Pt7Cu (Fm-3m): calculated and measured properties

Lattice constant a. Measurements give 7.789 Å (diffraction). Calculations give 7.857 Å with DFT (PBE), 7.807 Å with r2SCAN meta-GGA and 7.762 Å with DFT (PBEsol).

Volume. In the lab it is 14.77 Å³/atom (diffraction). Calculations give 14.62 Å³/atom with DFT (PBEsol), 14.99 Å³/atom with rev-vdW-DF2, 14.5 Å³/atom with AM05, 14.31 Å³/atom with DFT-LDA, 14.57 Å³/atom with rMS-RPBEl, 14.97 Å³/atom with optB86b-vdW, 14.73 Å³/atom with MEAM (force field), 14.56 Å³/atom with SG4, 14.75 Å³/atom with HSE06 hybrid DFT, 15.16 Å³/atom with DFT (PBE), 16.8 Å³/atom with GFN1-xTB (tight binding), 14.87 Å³/atom with r2SCAN meta-GGA, 16.97 Å³/atom with vdW-DF2 and 15.5 Å³/atom with BEEF-vdW.

Density. Measurements give 19.958 g/cm³ (kitagohaite, Ca7Ge type, calculated from X-ray cell). Calculations give 20.29 g/cm³ with DFT (PBEsol), 19.49 g/cm³ with DFT (PBE) and 19.95 g/cm³ with r2SCAN meta-GGA.